Calculated properties

formula  symmetry  method  E$_{form}$ [eV atom⁻¹]  expt.
C11b NbSi$_2$  I4/mmm  DFT-LDA  -0.53  NbSi2 (P6222): formation enthalpy -161.1 kJ/mol (powder, 298 K, direct synthesis calorimetry)